HgCd3S3Se (P3m1) / MACE-MPA-0 (machine-learned potential) (remark: without LO-TO splitting) / highest Γ-point phonon frequency: 267 cm^-1
Li2TaSbO6 (R3) / MACE-MPA-0 (machine-learned potential) (remark: without LO-TO splitting) / highest Γ-point phonon frequency: 805 cm^-1
Eu3Ga (Fm-3m, cubic) / SevenNet-l3i5 (machine-learned potential) (remark: without LO-TO splitting) / highest Γ-point phonon frequency: 76 cm^-1
ordered AlP0.25As0.75 (P-43m, cubic), -2% uniaxial strain parallel to [001] / DFT (PBEsol) (remark: without LO-TO splitting) / highest Γ-point phonon frequency: 399 cm^-1
SrPbAsBr (Pmm2, orthorhombic) / PET-MAD-S 1.6+D3(BJ) (machine-learned potential) (remark: without LO-TO splitting) / highest Γ-point phonon frequency: 183 cm^-1
Na2CO3 (C2/m), +2% uniaxial strain along [001] / DFT (PBEsol) (remark: without LO-TO splitting) / highest Γ-point phonon frequency: 1437 cm^-1 [measured: Na2CO3 (C2/m): highest zone-centre phonon = 1425 cm⁻¹ (film, 80 K, infrared absorption)]
ordered Ga0.75Al0.25As (P3m1, trigonal), [0001] axis strained by +1.5%, remaining dimensions unchanged / GFN1-xTB (tight binding) (remark: without LO-TO splitting) / highest Γ-point phonon frequency: 317 cm^-1
Pb3HfTi2O9 (P4mm, tetragonal) / SevenNet-0 (machine-learned potential) (remark: doubtful: it relaxed to a cell whose proportions differ from the given one's by over 8%; without LO-TO splitting) / highest Γ-point phonon frequency: 852 cm^-1